Ca4PCl5 (C2/m, No. 12) by DFT-LDA => CBM effective mass 0.47 m_e
Ag4KCsRb2S4 (C2/m, No. 12) by GGA-PBEsol => frequency of the lowest Γ-point optical mode (negative values denote imaginary frequencies) 45.33 cm⁻¹
Sr2ZnAs2 (P3m1) by GGA-PBEsol => frequency of the lowest Γ-point optical mode (negative values denote imaginary frequencies) 53.26 cm⁻¹
AuFeI4 (I-4) by HSE06 hybrid DFT (remark: not the ground state) => theoretical bandgap 1.32 eV
Cd3MnSe4 (P-42m, No. 111) by GGA-PBEsol => unit-cell parameter a 5.999 Å, lattice parameter c 5.993 Å, density ρ 5.452 g/cm³, mean NN distance 2.546 Å
MoW2Ta2 (I4mm, No. 107) by r2SCAN meta-GGA => heat of formation -0.14 eV per atom
HfNb3Si2C6 (P3m1) by MACE-MPA-0 (machine-learned potential) (remark: without LO-TO splitting) => highest optical phonon frequency at Γ 561 cm⁻¹
SnCdO3 (P2_1/m, No. 11) by HSEsol => theoretical bandgap 2.44 eV [lab value: SnCdO3 (Pnma): band gap 3.0 eV (powder)]